First-principles data

CoNb2O6 (Pbcn) by PBE+D3 (remark: D3 may have made this false) -> formation enthalpy -2.23 eV/atom
strontium dioxide (I4/mmm) by BEEF-vdW, with its ensemble's spread -> formation enthalpy -1.95 eV/atom [experiment: formation enthalpy = -641.42 kJ/mol (298 K)]
Zn2Ca (Imma) by vdW-DF-cx -> formation enthalpy -0.31 eV/atom [experiment: formation enthalpy = -22.5 kcal/mol (298 K)]
awaruite (Ni3Fe) by PBE+D3 -> formation enthalpy -0.08 eV/atom
Heusler AlHfNi2 (Fm-3m) by vdW-DF-cx -> formation enthalpy -0.65 eV/atom [experiment: formation enthalpy = -232.8 kJ/mol (high-temperature direct synthesis calorimetry)]
triphylite (lithium ferrophosphate) by PBE0 -> formation enthalpy -2.28 eV/atom [experiment: formation enthalpy = -1616 kJ/mol (triphylite, 298 K)]
Pb2RbCl5 (P21/c) by LDA -> formation enthalpy -1.56 eV/atom
Cd2SiO4 (Fddd) by BLYP -> formation enthalpy -1.87 eV/atom
LuN (Fm-3m) by HSE06 -> formation enthalpy -1.85 eV/atom [experiment: formation enthalpy = -72.2 kcal/mol (NaCl type)]
cubic strontium difluoride (Fm-3m) by rVV10 -> formation enthalpy -4.12 eV/atom [experiment: formation enthalpy = -289 kcal/mol (298 K)]
ceria (cerium(IV) oxide) (Fm-3m) by PBEsol -> formation enthalpy -3.50 eV/atom [experiment: formation enthalpy = -1088.7 kJ/mol (298 K)]
ScGdS3 (Pnma) by PBE+D3 -> formation enthalpy -2.12 eV/atom
magnetite (ferrosoferric oxide) (Fd-3m) by rev-vdW-DF2 -> formation enthalpy -1.40 eV/atom [experiment: formation enthalpy = -1118.4 kJ/mol (magnetite, α, 298 K)]
pyrite-type zinc disulfide by vdW-DF3-opt2 -> formation enthalpy -0.47 eV/atom
CDP (P21/m) by B3LYP -> formation enthalpy -1.91 eV/atom [experiment: formation enthalpy = -374 kcal/mol (298 K)]
tetragonal dimolybdenum nitride by optB86b-vdW -> formation enthalpy -0.40 eV/atom [experiment: formation enthalpy = -69.61 kJ/mol (powder, 298 K, combustion calorimetry)]
vanadium trichloride (R-3) by r2SCAN -> formation enthalpy -1.64 eV/atom [experiment: formation enthalpy = -580.7 kJ/mol (298 K)]
La5Si3 (I4/mcm) by PBE+D3 -> formation enthalpy -0.64 eV/atom
Ag8SiS6 (Pna21) by r2SCAN+D4 (remark: it relaxed far from the starting structure) -> formation enthalpy -0.30 eV/atom
trimolybdenum heptaantimonide (Im-3m) by HSE06+D3 -> formation enthalpy -0.14 eV/atom
Sn3ZnCs2Se8 (P212121) by vdW-DF3-opt2 -> formation enthalpy -0.66 eV/atom
B1 zirconium mononitride by optB88-vdW -> formation enthalpy -1.96 eV/atom [experiment: formation enthalpy = -367.8 kJ/mol (powder, combustion calorimetry)]
FeB-type TiSi (Pnma) by PBE+D3 -> formation enthalpy -0.86 eV/atom [experiment: formation enthalpy = -39.2 kcal/mol (orthorhombic)]
europium(III) phosphate (P21/c) by RPBE -> formation enthalpy -2.50 eV/atom [experiment: formation enthalpy = -1870 kJ/mol (powder, 298 K, oxide melt solution calorimetry)]
SnBaS2 (P21/c) by HSE06 -> formation enthalpy -1.42 eV/atom
Ba2CuTeO6 (C2/m) by rev-vdW-DF2 -> formation enthalpy -1.94 eV/atom
rutile chromium(IV) oxide by PBEsol -> formation enthalpy -1.98 eV/atom [experiment: formation enthalpy = -598 kJ/mol (298 K)]
Eu3Sb4S9 (Pnma) by PBEsol -> formation enthalpy -1.04 eV/atom
rutile cobalt difluoride by HSE06 -> formation enthalpy -2.52 eV/atom [experiment: formation enthalpy = -671.5 kJ/mol (298.15 K)]
In2Li2SiS6 (Cc) by HSEsol -> formation enthalpy -1.00 eV/atom
α-uranium disilicide by MS2 -> formation enthalpy -0.07 eV/atom [experiment: formation enthalpy = -131 kJ/mol, or -0.451 eV/atom (direct-reaction calorimetry)]
AlB2-type hafnium diboride by BEEF-vdW -> formation enthalpy -1.01 eV/atom [experiment: formation enthalpy = -329 kJ/mol (298 K)]